tetragonal TiVMnFe (P4mm); SevenNet-l3i5 (machine-learned potential); volume: 12.5 Å³ per atom
alpha-MoSi2 (I4/mmm); DFT-PBE; lattice constant a: 3.219 Å; lattice constant c: 7.880 Å; density: 6.185 g/cm³; mean distance to the nearest neighbour: 2.607 Å; shortest distance between two atoms: 2.600 Å; vs measured: a = 3.206, c = 7.846 Å (C11b), density = 6.31 g/cm³ (C11_b)
hexagonal ordered Ge0.75Si0.25 (P-6m2), neutral germanium vacancy (V_Ge) (site 2 of 3), calculated in a cell of 32 atoms; DFT-PBEsol; calculated gap between filled and empty levels: 0.000 eV
monoclinic NaOH (P2_1/m), neutral oxygen vacancy (V_O), 24-site supercell, all Δμ = 0 relative to the elemental phases; DFT-PBE (remark: doubtful: it includes the strain energy of another functional's geometry); formation energy: 3.52 eV
orthorhombic MgNiF4 (Cmmm); mBJ; largest spin moment on one atom: 1.872 μB
hexagonal LaCrGe3 (P6_3/mmc); DFT-PBE; density of states within about 0.4 eV of the Fermi level: 0.399 states/eV per atom; spin polarisation near the Fermi level: -16.90 %; largest spin moment on one atom: 1.466 μB; vs measured: ordered moment = 1.22 μB (for Cr, by neutron diffraction)
trigonal CoNi2Si6 (P-3m1), (11-20) facet, 3.8 Å thick film; DFT-PBE; surface energy: 1.38 J/m²
ilmenite-type LiNbO3; DFT-PBE; calculated smallest direct gap: 3.987 eV; vs measured: LiNbO3 (R3c): smallest direct gap = 3.8 eV (single crystal, optical absorption)
tetragonal Sc2CdS4 (I4_1/amd), copper dopant on a cadmium site (Cu_Cd), 1 in every 4 substituted; DFT-PBEsol; substitution energy: 1.47 eV
rhombohedral YInAlGaO6 (R3); DFT-r2SCAN; formation energy: -2.73 eV per atom
tetragonal SrSi2, lanthanum dopant on a strontium site (La_Sr), 1 in every 10 substituted; TPSS; density of states within about 0.4 eV of the Fermi level: 0.281 states/eV per atom
hexagonal Na2ThF6 (P-62m), (10-10) facet, 5.2 Å thick film; DFT-r2SCAN; mean distance to the nearest neighbour: 2.246 Å; distance between the film's outermost nuclei: 3.627 Å; shortest distance between two atoms: 2.155 Å